DFT results

| compound | space group | system | functional | remark | heat of formation [eV atom⁻¹] | lab value |
|---|---|---|---|---|---|---|
| Ni2PdMoGe2 | P4mm, tetragonal | - | AM05 | doubtful: it includes the strain energy of another functional's geometry | -0.30 | - |
| HfZrTeSe | Pm | 1 + 1 superlattice | MS-PBEl | doubtful: it includes the strain energy of another functional's geometry | -0.95 | - |
| ordered Y2CSe0.5S0.5 | R3m, rhombohedral | 1/1 superlattice | DFT (PBEsol) | - | -1.23 | - |
| Ga2ZnCuZr2Hf2 | R3m, rhombohedral | 4/4 superlattice | DFT (PBEsol) | - | -0.34 | - |
| HfZrCS | P-6m2 | - | DFT (PBEsol) | - | -1.48 | - |
| BiCuBa | P63/mmc, hexagonal | - | vdW-DF2 | doubtful: it includes the strain energy of another functional's geometry | -0.61 | - |
| MoSi2-type AlAu2 | - | - | PET-OMat-S (machine-learned potential) | - | -0.32 | AlAu2 (γ): formation enthalpy -104.7 kJ/mol, or -0.3617 eV/atom |
| Co2Ni3Pt3Al4 | Pc | 2 + 2 superlattice | PET-OMat-S (machine-learned potential) | - | -0.47 | - |
| zircon-type ScPO4 | I41/amd | - | DFT (r2SCAN) | - | -3.22 | - |
| Cu6PtPdMg4 | R-3m, rhombohedral | 1/1 superlattice | DFT (r2SCAN) | - | -0.33 | - |
| LiNbO3-type lithium metatantalate | - | - | DFT (r2SCAN) | - | -2.95 | formation enthalpy -1416 kJ/mol, or -2.935 eV/atom (rhombohedral, powder, 298 K, oxide melt solution calorimetry with thermochemical cycle) |
| ordered LaNiSnSi0.5Ge0.5 | Amm2, orthorhombic | 1/1 superlattice | PET-OMat-S (machine-learned potential) | - | -0.72 | - |
| SnSi2Ge2C | Pm, monoclinic | 1/1 superlattice | hybrid DFT (HSE06) | doubtful: it includes the strain energy of another functional's geometry | 0.38 | - |
| Zr2Ti2IrCu | P4/mmm | 1 + 1 superlattice | hybrid DFT (HSE06) | doubtful: it includes the strain energy of another functional's geometry | -0.45 | - |
| Hf4InGa | C2/m | - | DFT (r2SCAN) | - | -0.28 | - |
| AlAgCo2 | P4/mmm, tetragonal | - | RPA@PBEsol | doubtful: it includes the strain energy of another functional's geometry | 0.07 | - |
| ordered RuCoCuAl0.5Ga0.5 | P4mm, tetragonal | 1/1 superlattice | vdW-DF-cx | doubtful: it includes the strain energy of another functional's geometry | 0.01 | - |
| Co2PdMoGe2 | P4mm, tetragonal | - | AM05 | doubtful: it includes the strain energy of another functional's geometry | -0.21 | - |
| AlFeCr2 | Immm, orthorhombic | - | DFT (r2SCAN) | - | 0.10 | - |
| ZnRu2Y3 | P4/mmm, tetragonal | - | SCAN | doubtful: it includes the strain energy of another functional's geometry | -0.41 | - |
| HfZrNb2 | Cmm2 | - | optB86b-vdW | doubtful: it includes the strain energy of another functional's geometry | 0.08 | - |
| CdNi3 | P63/mmc, hexagonal | - | MACE-MPA-0 (machine-learned potential) | - | 0.11 | - |
| Sn2Cd2Ir | P4/nbm, tetragonal | 2/2 superlattice | DFT (r2SCAN) | - | 0.02 | - |
| MgCdZn2Se4 | Pmm2 | - | PET-OMAD-S (machine-learned potential) | - | -0.77 | - |
| Cr5Ge | Cmmm, orthorhombic | - | DFT (r2SCAN) | - | 0.19 | - |
| HfTiCl6 | P-31m | - | HSE06+D3(BJ) | doubtful: it includes the strain energy of another functional's geometry | -1.92 | - |
| TaMnO2F4 | P4/mmm | 2 + 2 superlattice | SCAN+rVV10 | not the ground state; doubtful: it includes the strain energy of another functional's geometry | -2.74 | - |
| Al2SbAs | P-421m | 2 + 2 superlattice | PBEsol+D3(BJ) | - | -0.09 | - |
| LaNbVSi2C | P4/mmm | 2 + 2 superlattice | WC | doubtful: it includes the strain energy of another functional's geometry | -0.62 | - |
| Zr2Mg | R-3m, rhombohedral | - | DFT (PBEsol) | - | 0.04 | - |
| Nb2Ti | Cmcm, orthorhombic | - | DFT (r2SCAN) | - | 0.05 | - |
| FeVTa2 | P4/mmm, tetragonal | - | DFT (PBEsol) | - | -0.14 | - |